MgCo6Ge6 (space group P6/mmm, hexagonal), +2.4% uniaxial strain along [11-20] / PET-OMAD-S (machine-learned potential) / volume per atom 12.8 Å³ per atom; vs measured: unstrained MgCo6Ge6 (P6/mmm): volume = 13.27 Å³/atom (diffraction)
Mg2Pb (space group Fm-3m, cubic) / DFT (PBE) / volume per atom 27.5 Å³ per atom; vs measured: volume = 26.38 Å³/atom (293 K, diffraction)
Al2PAs (space group Cm, monoclinic) / GFN1-xTB (tight binding) / volume per atom 21.4 Å³ per atom
Ta4Co7Cu (space group C2/m, monoclinic), -1% biaxial strain in the (100) plane / DFT (PBEsol) / volume per atom 12.2 Å³ per atom
tetragonal InTe, -2.25% uniaxial strain along [110] / DFT (PBE) / volume per atom 32.8 Å³ per atom; vs measured: unstrained InTe (Fm-3m): volume = 29.22 Å³/atom (diffraction)
CrFeCuIn (space group P4mm, tetragonal), at 2 GPa / DFT (PBEsol) (remark: not the ground state) / volume per atom 13.8 Å³ per atom
LiNb2O5 (space group Pnma, orthorhombic) / CHGNet 0.3.0 (machine-learned potential) / volume per atom 14.0 Å³ per atom
L10 NiFe (space group P4/mmm), +1.6% uniaxial strain along [001] / DFT (PBEsol) / volume per atom 10.8 Å³ per atom; vs measured: unstrained NiFe (P4/mmm): volume = 11.49 Å³/atom (diffraction)
Hf2SnO6 (space group C2, monoclinic) / PET-OMat-S (machine-learned potential) / volume per atom 23.8 Å³ per atom
rock-salt NbC / DFT (r2SCAN) / volume per atom 11.3 Å³ per atom; vs measured: volume = 11.16 Å³/atom (diffraction)
Ta4BC (space group I422) / DFT (r2SCAN) / volume per atom 13.2 Å³ per atom
rhombohedral BaTiO3 / DFT (PBE) / volume per atom 13.5 Å³ per atom; vs measured: volume = 12.84 Å³/atom (diffraction)
CoTi2Al (space group R3m, rhombohedral) / EAM (force field) (remark: doubtful: it relaxed to a cell whose proportions differ from the given one's by over 8%) / volume per atom 15.9 Å³ per atom
CdSiO3 (space group R32) / DFT (r2SCAN) / volume per atom 10.2 Å³ per atom; vs measured: CdSiO3 (P21/c): volume = 12.62 Å³/atom (293 K, diffraction)
ScGaN2 (space group P3m1, trigonal) / DFT (PBE) / volume per atom 13.2 Å³ per atom
CrMoO6 (space group P4/mmm), at 5 GPa / MACE-MPA-0 (machine-learned potential) / volume per atom 13.2 Å³ per atom
wolframite-type ScNbO4 / rSCAN / volume per atom 11.8 Å³ per atom
Cu3N (space group Pm-3m), -2.4% uniaxial strain along [001] / PET-MAD-S 1.6 (machine-learned potential) / volume per atom 13.2 Å³ per atom; vs measured: unstrained Cu3N (Pm-3m): volume = 13.87 Å³/atom (diffraction)
Ru3PtPdNi (space group Pmm2, orthorhombic) / DFT (PBEsol) / volume per atom 13.4 Å³ per atom
Zn2SnSiO6 (space group R3, rhombohedral), +1.6% biaxial strain in the (0001) plane / rigid-ion Morse (force field) / volume per atom 10.4 Å³ per atom
NbMoReWS8 (space group Pmm2), +2% biaxial strain in the (010) plane / GFN1-xTB (tight binding) (remark: doubtful: it relaxed to a cell whose proportions differ from the given one's by over 8%) / volume per atom 17.3 Å³ per atom
ZrTaNb2N4 (space group R-3m, rhombohedral), at 8 GPa / DFT (PBEsol) / volume per atom 10.5 Å³ per atom
CoNiGe2 (space group Pmn21, orthorhombic), +2% biaxial strain in the (001) plane / DFT-LDA / volume per atom 12.7 Å³ per atom
Li (space group Im-3m) / DFT (PBEsol) (remark: doubtful: the k-mesh, or the interpolation on it, may be too coarse) / volume per atom 20.3 Å³ per atom; vs measured: volume = 21.05 Å³/atom (20 K, diffraction)